Calculated properties

Calculations on ordered GeSe0.5S0.5 (space group #11) with HSE yield a calculated least direct gap of 1.64 eV and a calculated band gap with spin-orbit coupling of 1.54 eV. As measured, GeSe0.5S0.5 (alloy, Pnma) has a smallest direct gap of 1.38 eV (polarised absorption and photoreflectance) and a band gap of 1.38 eV (polarised absorption and photoreflectance).
With r²SCAN, we obtain for the (031) surface of YPdGe (space group Imm2) (remark: on the Y3Pd2Ge side of (031), next to Pd) a barrier to splitting adsorbed H2 in r2SCAN of 0.00 eV and a transition-state energy for splitting H2 in r2SCAN of -0.20 eV.
With r2SCAN+rVV10, we obtain for CuNi(CN)4 (space group Cmcm) a volume of 14 Å³ per atom.
With r²SCAN, we obtain for copper zinc silicon sulfide (space group #7) an electronic permittivity by r2SCAN of 6.74.